Calculated properties

MgAl in Pm-3m, no. 221 was studied in a learned potential, harmonic, on a structure that the potential relaxed and DFT didn't, where its minimum optical mode frequency at Γ from a machine-learning force field (MLFF, imaginary modes negative) equals 263 cm^-1, its MLIP highest zone-center phonon frequency without the non-analytical correction equals 263 cm^-1, its minimum phonon frequency over cell-doubling q-points with a machine-learned interatomic potential (negative values denote imaginary frequencies) equals -84 cm^-1, its frequency of the most unstable phonon mode with a machine-learned interatomic potential (negative, or 0 if all modes are stable) equals -84 cm^-1 and its highest phonon frequency from a machine-learned interatomic potential equals 291 cm^-1.
Tb3CuGeO7 in P6_3, no. 173 was studied in a learned potential, harmonic, on a structure that the potential relaxed and DFT didn't, where its minimum optical mode frequency at Γ from a machine-learning force field (MLFF, imaginary modes negative) equals 66 cm^-1, its MLIP highest zone-center phonon frequency without the non-analytical correction equals 786 cm^-1, its minimum phonon frequency over cell-doubling q-points with a machine-learned interatomic potential (negative values denote imaginary frequencies) equals 57 cm^-1, its frequency of the most unstable phonon mode with a machine-learned interatomic potential (negative, or 0 if all modes are stable) equals 0 cm^-1, its highest phonon frequency from a machine-learned interatomic potential equals 809 cm^-1 and its average phonon frequency from a machine-learning interatomic potential equals 323 cm^-1.
Within a learned potential, harmonic, on a structure that the potential relaxed and DFT didn't, Na3Li4Cu10 in P4/mmm, no. 123 (element: Na) is found to have a minimum optical mode frequency at Γ from a machine-learning force field (MLFF, imaginary modes negative) of 24 cm^-1, a MLIP highest zone-center phonon frequency without the non-analytical correction of 456 cm^-1, a minimum phonon frequency over cell-doubling q-points with a machine-learned interatomic potential (negative values denote imaginary frequencies) of 6 cm^-1, a frequency of the most unstable phonon mode with a machine-learned interatomic potential (negative, or 0 if all modes are stable) of 0 cm^-1, a highest phonon frequency from a machine-learned interatomic potential of 456 cm^-1 and an average phonon frequency from a machine-learning interatomic potential of 178 cm^-1.
Within a learned potential, harmonic, on a structure that the potential relaxed and DFT didn't, Ti2Ir2SnAs in P-4m2, no. 115 (element: Sn) is found to have a minimum optical mode frequency at Γ from a machine-learning force field (MLFF, imaginary modes negative) of 103 cm^-1, a MLIP highest zone-center phonon frequency without the non-analytical correction of 285 cm^-1, a minimum phonon frequency over cell-doubling q-points with a machine-learned interatomic potential (negative values denote imaginary frequencies) of 62 cm^-1, a frequency of the most unstable phonon mode with a machine-learned interatomic potential (negative, or 0 if all modes are stable) of 0 cm^-1, a highest phonon frequency from a machine-learned interatomic potential of 290 cm^-1 and an average phonon frequency from a machine-learning interatomic potential of 174 cm^-1.
Within PET-MAD, harmonic, on a structure that the potential relaxed and DFT didn't, YPd2Cd3 in P6/mmm, no. 191 (element: Y) is found to have a minimum optical mode frequency at Γ from a machine-learning force field (MLFF, imaginary modes negative) of -33 cm^-1, a MLIP highest zone-center phonon frequency without the non-analytical correction of 237 cm^-1, a minimum phonon frequency over cell-doubling q-points with a machine-learned interatomic potential (negative values denote imaginary frequencies) of -35 cm^-1, a frequency of the most unstable phonon mode with a machine-learned interatomic potential (negative, or 0 if all modes are stable) of -35 cm^-1 and a highest phonon frequency from a machine-learned interatomic potential of 248 cm^-1.
NaTlO in R3m, no. 160 was studied in a learned potential, harmonic, on a structure that the potential relaxed and DFT didn't, where its minimum optical mode frequency at Γ from a machine-learning force field (MLFF, imaginary modes negative) equals 115 cm^-1, its MLIP highest zone-center phonon frequency without the non-analytical correction equals 366 cm^-1, its minimum phonon frequency over cell-doubling q-points with a machine-learned interatomic potential (negative values denote imaginary frequencies) equals 17 cm^-1, its frequency of the most unstable phonon mode with a machine-learned interatomic potential (negative, or 0 if all modes are stable) equals 0 cm^-1, its highest phonon frequency from a machine-learned interatomic potential equals 444 cm^-1 and its average phonon frequency from a machine-learning interatomic potential equals 192 cm^-1.
SrPt4Ge4 in I4/m (element: Sr) was studied in PET-MAD, harmonic, on a structure that the potential relaxed and DFT didn't, where its minimum optical mode frequency at Γ from a machine-learning force field (MLFF, imaginary modes negative) equals -22 cm^-1, its MLIP highest zone-center phonon frequency without the non-analytical correction equals 243 cm^-1, its minimum phonon frequency over cell-doubling q-points with a machine-learned interatomic potential (negative values denote imaginary frequencies) equals -34 cm^-1, its frequency of the most unstable phonon mode with a machine-learned interatomic potential (negative, or 0 if all modes are stable) equals -34 cm^-1 and its highest phonon frequency from a machine-learned interatomic potential equals 254 cm^-1.
Within PET-MAD, harmonic (on a structure that the potential relaxed and DFT didn't), PdCuBe2 in Fm-3m, no. 225 (element: Pd) is found to have a minimum optical mode frequency at Γ from a machine-learning force field (MLFF, imaginary modes negative) of 177 cm^-1, a MLIP highest zone-center phonon frequency without the non-analytical correction of 428 cm^-1, a minimum phonon frequency over cell-doubling q-points with a machine-learned interatomic potential (negative values denote imaginary frequencies) of 107 cm^-1, a frequency of the most unstable phonon mode with a machine-learned interatomic potential (negative, or 0 if all modes are stable) of 0 cm^-1, a highest phonon frequency from a machine-learned interatomic potential of 453 cm^-1 and an average phonon frequency from a machine-learning interatomic potential of 275 cm^-1.
Within a learned potential, harmonic, on a structure that the potential relaxed and DFT didn't, Na3RhSi in P4/nmm, no. 129 is found to have a minimum optical mode frequency at Γ from a machine-learning force field (MLFF, imaginary modes negative) of 45 cm^-1, a MLIP highest zone-center phonon frequency without the non-analytical correction of 348 cm^-1, a minimum phonon frequency over cell-doubling q-points with a machine-learned interatomic potential (negative values denote imaginary frequencies) of 14 cm^-1, a frequency of the most unstable phonon mode with a machine-learned interatomic potential (negative, or 0 if all modes are stable) of 0 cm^-1, a highest phonon frequency from a machine-learned interatomic potential of 379 cm^-1 and an average phonon frequency from a machine-learning interatomic potential of 166 cm^-1.
Within a learned potential, harmonic, on a structure that the potential relaxed and DFT didn't, LaIO4 in Cc is found to have a minimum optical mode frequency at Γ from a machine-learning force field (MLFF, imaginary modes negative) of 42 cm^-1, a MLIP highest zone-center phonon frequency without the non-analytical correction of 831 cm^-1, a minimum phonon frequency over cell-doubling q-points with a machine-learned interatomic potential (negative values denote imaginary frequencies) of 24 cm^-1, a frequency of the most unstable phonon mode with a machine-learned interatomic potential (negative, or 0 if all modes are stable) of 0 cm^-1, a highest phonon frequency from a machine-learned interatomic potential of 849 cm^-1 and an average phonon frequency from a machine-learning interatomic potential of 324 cm^-1.
PbGeS3 in Cc, no. 9 was studied in a learned potential, harmonic, on a structure that the potential relaxed and DFT didn't, where its minimum optical mode frequency at Γ from a machine-learning force field (MLFF, imaginary modes negative) equals 42 cm^-1, its MLIP highest zone-center phonon frequency without the non-analytical correction equals 442 cm^-1, its minimum phonon frequency over cell-doubling q-points with a machine-learned interatomic potential (negative values denote imaginary frequencies) equals 11 cm^-1, its frequency of the most unstable phonon mode with a machine-learned interatomic potential (negative, or 0 if all modes are stable) equals 0 cm^-1, its highest phonon frequency from a machine-learned interatomic potential equals 452 cm^-1 and its average phonon frequency from a machine-learning interatomic potential equals 201 cm^-1.
Within a learned potential, harmonic, on a structure that the potential relaxed and DFT didn't, MgRhGe in Pnma, no. 62 (element: Ge) is found to have a minimum optical mode frequency at Γ from a machine-learning force field (MLFF, imaginary modes negative) of 78 cm^-1, a MLIP highest zone-center phonon frequency without the non-analytical correction of 283 cm^-1, a minimum phonon frequency over cell-doubling q-points with a machine-learned interatomic potential (negative values denote imaginary frequencies) of 48 cm^-1, a frequency of the most unstable phonon mode with a machine-learned interatomic potential (negative, or 0 if all modes are stable) of 0 cm^-1, a highest phonon frequency from a machine-learned interatomic potential of 299 cm^-1 and an average phonon frequency from a machine-learning interatomic potential of 182 cm^-1.
Lu6Be5F28 in I-4m2, no. 119 was studied in a learned potential, harmonic, on a structure that the potential relaxed and DFT didn't, where its minimum optical mode frequency at Γ from a machine-learning force field (MLFF, imaginary modes negative) equals -27 cm^-1, its MLIP highest zone-center phonon frequency without the non-analytical correction equals 892 cm^-1, its minimum phonon frequency over cell-doubling q-points with a machine-learned interatomic potential (negative values denote imaginary frequencies) equals 10 cm^-1, its frequency of the most unstable phonon mode with a machine-learned interatomic potential (negative, or 0 if all modes are stable) equals -27 cm^-1 and its highest phonon frequency from a machine-learned interatomic potential equals 944 cm^-1.
Within PET-MAD, harmonic (on a structure that the potential relaxed and DFT didn't), LiAuBi in F-43m, no. 216 is found to have a minimum optical mode frequency at Γ from a machine-learning force field (MLFF, imaginary modes negative) of 109 cm^-1, a MLIP highest zone-center phonon frequency without the non-analytical correction of 243 cm^-1, a minimum phonon frequency over cell-doubling q-points with a machine-learned interatomic potential (negative values denote imaginary frequencies) of 34 cm^-1, a frequency of the most unstable phonon mode with a machine-learned interatomic potential (negative, or 0 if all modes are stable) of 0 cm^-1, a highest phonon frequency from a machine-learned interatomic potential of 276 cm^-1 and an average phonon frequency from a machine-learning interatomic potential of 139 cm^-1.
Within a learned potential, harmonic, on a structure that the potential relaxed and DFT didn't, LiBF4 (lithium fluoroborate) in I4_1/a, no. 88 is found to have a minimum optical mode frequency at Γ from a machine-learning force field (MLFF, imaginary modes negative) of 59 cm^-1, a MLIP highest zone-center phonon frequency without the non-analytical correction of 1167 cm^-1, a minimum phonon frequency over cell-doubling q-points with a machine-learned interatomic potential (negative values denote imaginary frequencies) of 32 cm^-1, a frequency of the most unstable phonon mode with a machine-learned interatomic potential (negative, or 0 if all modes are stable) of 0 cm^-1, a highest phonon frequency from a machine-learned interatomic potential of 1203 cm^-1 and an average phonon frequency from a machine-learning interatomic potential of 462 cm^-1.
Within a learned potential, harmonic, on a structure that the potential relaxed and DFT didn't, Au3In2 in P-3m1, no. 164 is found to have a minimum optical mode frequency at Γ from a machine-learning force field (MLFF, imaginary modes negative) of 51 cm^-1, a MLIP highest zone-center phonon frequency without the non-analytical correction of 171 cm^-1, a minimum phonon frequency over cell-doubling q-points with a machine-learned interatomic potential (negative values denote imaginary frequencies) of -21 cm^-1, a frequency of the most unstable phonon mode with a machine-learned interatomic potential (negative, or 0 if all modes are stable) of -21 cm^-1 and a highest phonon frequency from a machine-learned interatomic potential of 176 cm^-1.
Within a learned potential, harmonic, on a structure that the potential relaxed and DFT didn't, ZrNbGa in I4/mmm, no. 139 (element: Nb) is found to have a minimum optical mode frequency at Γ from a machine-learning force field (MLFF, imaginary modes negative) of 98 cm^-1, a MLIP highest zone-center phonon frequency without the non-analytical correction of 266 cm^-1, a minimum phonon frequency over cell-doubling q-points with a machine-learned interatomic potential (negative values denote imaginary frequencies) of -49 cm^-1, a frequency of the most unstable phonon mode with a machine-learned interatomic potential (negative, or 0 if all modes are stable) of -49 cm^-1 and a highest phonon frequency from a machine-learned interatomic potential of 272 cm^-1.
Sr2AgO2I2 in I4/mmm, no. 139 (element: O) was studied in a learned potential, harmonic, on a structure that the potential relaxed and DFT didn't, where its minimum optical mode frequency at Γ from a machine-learning force field (MLFF, imaginary modes negative) equals 51 cm^-1, its MLIP highest zone-center phonon frequency without the non-analytical correction equals 586 cm^-1, its minimum phonon frequency over cell-doubling q-points with a machine-learned interatomic potential (negative values denote imaginary frequencies) equals 21 cm^-1, its frequency of the most unstable phonon mode with a machine-learned interatomic potential (negative, or 0 if all modes are stable) equals 0 cm^-1, its highest phonon frequency from a machine-learned interatomic potential equals 586 cm^-1 and its average phonon frequency from a machine-learning interatomic potential equals 169 cm^-1.
MgIrH3 in Cmcm, no. 63 (element: H) was studied in a learned potential, harmonic, on a structure that the potential relaxed and DFT didn't, where its minimum optical mode frequency at Γ from a machine-learning force field (MLFF, imaginary modes negative) equals 120 cm^-1, its MLIP highest zone-center phonon frequency without the non-analytical correction equals 2049 cm^-1, its minimum phonon frequency over cell-doubling q-points with a machine-learned interatomic potential (negative values denote imaginary frequencies) equals 33 cm^-1, its frequency of the most unstable phonon mode with a machine-learned interatomic potential (negative, or 0 if all modes are stable) equals -19 cm^-1 and its highest phonon frequency from a machine-learned interatomic potential equals 2051 cm^-1.
GdTa3H8 in Pm-3m, no. 221 (element: H) was studied in a learned potential, harmonic, on a structure that the potential relaxed and DFT didn't, where its minimum optical mode frequency at Γ from a machine-learning force field (MLFF, imaginary modes negative) equals 107 cm^-1, its MLIP highest zone-center phonon frequency without the non-analytical correction equals 1389 cm^-1, its minimum phonon frequency over cell-doubling q-points with a machine-learned interatomic potential (negative values denote imaginary frequencies) equals 70 cm^-1, its frequency of the most unstable phonon mode with a machine-learned interatomic potential (negative, or 0 if all modes are stable) equals 0 cm^-1, its highest phonon frequency from a machine-learned interatomic potential equals 1437 cm^-1 and its average phonon frequency from a machine-learning interatomic potential equals 865 cm^-1.
ZrC2N2S3 in Imm2, no. 44 was studied in a learned potential, harmonic, on a structure that the potential relaxed and DFT didn't, where its minimum optical mode frequency at Γ from a machine-learning force field (MLFF, imaginary modes negative) equals 18 cm^-1, its MLIP highest zone-center phonon frequency without the non-analytical correction equals 1998 cm^-1, its minimum phonon frequency over cell-doubling q-points with a machine-learned interatomic potential (negative values denote imaginary frequencies) equals 11 cm^-1 and its highest phonon frequency from a machine-learned interatomic potential equals 2006 cm^-1.
Ba2ZrTiO6 in Fm-3m was studied in a learned potential, harmonic, on a structure that the potential relaxed and DFT didn't, where its minimum optical mode frequency at Γ from a machine-learning force field (MLFF, imaginary modes negative) equals 125 cm^-1, its MLIP highest zone-center phonon frequency without the non-analytical correction equals 803 cm^-1, its minimum phonon frequency over cell-doubling q-points with a machine-learned interatomic potential (negative values denote imaginary frequencies) equals 97 cm^-1, its frequency of the most unstable phonon mode with a machine-learned interatomic potential (negative, or 0 if all modes are stable) equals 0 cm^-1, its highest phonon frequency from a machine-learned interatomic potential equals 803 cm^-1 and its average phonon frequency from a machine-learning interatomic potential equals 304 cm^-1.
LiH3SO5 in Cc, no. 9 was studied in a learned potential, harmonic, on a structure that the potential relaxed and DFT didn't, where its minimum optical mode frequency at Γ from a machine-learning force field (MLFF, imaginary modes negative) equals 40 cm^-1, its MLIP highest zone-center phonon frequency without the non-analytical correction equals 3149 cm^-1, its minimum phonon frequency over cell-doubling q-points with a machine-learned interatomic potential (negative values denote imaginary frequencies) equals 25 cm^-1, its highest phonon frequency from a machine-learned interatomic potential equals 3178 cm^-1, its average phonon frequency from a machine-learning interatomic potential equals 864 cm^-1 and its ω_upper/ω_lower of the lowest phonon gap (MLIP, 1 if none) equals 1.08.
Within a learned potential, harmonic, on a structure that the potential relaxed and DFT didn't, TaIrSn in Pnma (element: Sn) is found to have a minimum optical mode frequency at Γ from a machine-learning force field (MLFF, imaginary modes negative) of 40 cm^-1, a MLIP highest zone-center phonon frequency without the non-analytical correction of 221 cm^-1, a minimum phonon frequency over cell-doubling q-points with a machine-learned interatomic potential (negative values denote imaginary frequencies) of 25 cm^-1, a frequency of the most unstable phonon mode with a machine-learned interatomic potential (negative, or 0 if all modes are stable) of 0 cm^-1, a highest phonon frequency from a machine-learned interatomic potential of 222 cm^-1 and an average phonon frequency from a machine-learning interatomic potential of 134 cm^-1.
SrAgAs in P63/mmc (element: Ag) was studied in PET-OMAD, harmonic (on a structure that the potential relaxed and DFT didn't), where its minimum optical mode frequency at Γ from a machine-learning force field (MLFF, imaginary modes negative) equals 52 cm^-1, its MLIP highest zone-center phonon frequency without the non-analytical correction equals 185 cm^-1, its minimum phonon frequency over cell-doubling q-points with a machine-learned interatomic potential (negative values denote imaginary frequencies) equals 41 cm^-1, its frequency of the most unstable phonon mode with a machine-learned interatomic potential (negative, or 0 if all modes are stable) equals 0 cm^-1, its highest phonon frequency from a machine-learned interatomic potential equals 210 cm^-1 and its average phonon frequency from a machine-learning interatomic potential equals 114 cm^-1.
Zr2Cu in I4/mmm, no. 139 was studied in PET-MAD, harmonic (on a structure that the potential relaxed and DFT didn't), where its minimum optical mode frequency at Γ from a machine-learning force field (MLFF, imaginary modes negative) equals 133 cm^-1, its MLIP highest zone-center phonon frequency without the non-analytical correction equals 209 cm^-1, its minimum phonon frequency over cell-doubling q-points with a machine-learned interatomic potential (negative values denote imaginary frequencies) equals 37 cm^-1, its frequency of the most unstable phonon mode with a machine-learned interatomic potential (negative, or 0 if all modes are stable) equals 0 cm^-1, its highest phonon frequency from a machine-learned interatomic potential equals 209 cm^-1 and its average phonon frequency from a machine-learning interatomic potential equals 132 cm^-1.
KIn2AlF6 in R-3, no. 148 was studied in a learned potential, harmonic, on a structure that the potential relaxed and DFT didn't, where its minimum optical mode frequency at Γ from a machine-learning force field (MLFF, imaginary modes negative) equals 54 cm^-1, its MLIP highest zone-center phonon frequency without the non-analytical correction equals 588 cm^-1, its minimum phonon frequency over cell-doubling q-points with a machine-learned interatomic potential (negative values denote imaginary frequencies) equals 31 cm^-1, its frequency of the most unstable phonon mode with a machine-learned interatomic potential (negative, or 0 if all modes are stable) equals 0 cm^-1, its highest phonon frequency from a machine-learned interatomic potential equals 656 cm^-1 and its average phonon frequency from a machine-learning interatomic potential equals 235 cm^-1.
Within a learned potential, harmonic, on a structure that the potential relaxed and DFT didn't, LiWSbO6 in P-421m is found to have a minimum optical mode frequency at Γ from a machine-learning force field (MLFF, imaginary modes negative) of 88 cm^-1, a MLIP highest zone-center phonon frequency without the non-analytical correction of 997 cm^-1, a minimum phonon frequency over cell-doubling q-points with a machine-learned interatomic potential (negative values denote imaginary frequencies) of 36 cm^-1, a frequency of the most unstable phonon mode with a machine-learned interatomic potential (negative, or 0 if all modes are stable) of 0 cm^-1, a highest phonon frequency from a machine-learned interatomic potential of 1005 cm^-1 and an average phonon frequency from a machine-learning interatomic potential of 415 cm^-1.
Sr2CdAs2 in Cmc2_1, no. 36 (element: Sr) was studied in PET-OMAD, harmonic (on a structure that the potential relaxed and DFT didn't), where its minimum optical mode frequency at Γ from a machine-learning force field (MLFF, imaginary modes negative) equals 66 cm^-1, its MLIP highest zone-center phonon frequency without the non-analytical correction equals 185 cm^-1, its minimum phonon frequency over cell-doubling q-points with a machine-learned interatomic potential (negative values denote imaginary frequencies) equals 31 cm^-1, its frequency of the most unstable phonon mode with a machine-learned interatomic potential (negative, or 0 if all modes are stable) equals 0 cm^-1, its highest phonon frequency from a machine-learned interatomic potential equals 203 cm^-1 and its average phonon frequency from a machine-learning interatomic potential equals 118 cm^-1.
GdIrBe2H2 in R-3m, no. 166 (element: H) was studied in a learned potential, harmonic, on a structure that the potential relaxed and DFT didn't, where its minimum optical mode frequency at Γ from a machine-learning force field (MLFF, imaginary modes negative) equals 104 cm^-1, its MLIP highest zone-center phonon frequency without the non-analytical correction equals 1645 cm^-1, its minimum phonon frequency over cell-doubling q-points with a machine-learned interatomic potential (negative values denote imaginary frequencies) equals 70 cm^-1, its frequency of the most unstable phonon mode with a machine-learned interatomic potential (negative, or 0 if all modes are stable) equals 0 cm^-1, its highest phonon frequency from a machine-learned interatomic potential equals 1645 cm^-1 and its average phonon frequency from a machine-learning interatomic potential equals 536 cm^-1.
Within a learned potential, harmonic, on a structure that the potential relaxed and DFT didn't, K2MoTeO6 in Cmc2_1, no. 36 is found to have a minimum optical mode frequency at Γ from a machine-learning force field (MLFF, imaginary modes negative) of -100 cm^-1, a MLIP highest zone-center phonon frequency without the non-analytical correction of 902 cm^-1, a minimum phonon frequency over cell-doubling q-points with a machine-learned interatomic potential (negative values denote imaginary frequencies) of -101 cm^-1, a frequency of the most unstable phonon mode with a machine-learned interatomic potential (negative, or 0 if all modes are stable) of -101 cm^-1 and a highest phonon frequency from a machine-learned interatomic potential of 905 cm^-1.
Within a learned potential, harmonic, on a structure that the potential relaxed and DFT didn't, AgGaSe2 (AGSe) in P-4m2, no. 115 (element: Ag) is found to have a minimum optical mode frequency at Γ from a machine-learning force field (MLFF, imaginary modes negative) of 39 cm^-1, a MLIP highest zone-center phonon frequency without the non-analytical correction of 280 cm^-1, a minimum phonon frequency over cell-doubling q-points with a machine-learned interatomic potential (negative values denote imaginary frequencies) of 25 cm^-1, a frequency of the most unstable phonon mode with a machine-learned interatomic potential (negative, or 0 if all modes are stable) of 0 cm^-1, a highest phonon frequency from a machine-learned interatomic potential of 299 cm^-1 and an average phonon frequency from a machine-learning interatomic potential of 144 cm^-1. In experiments on AgGaSe2 (I-42d), the highest zone-centre phonon is 252.1 cm⁻¹ (polarised infrared spectroscopy).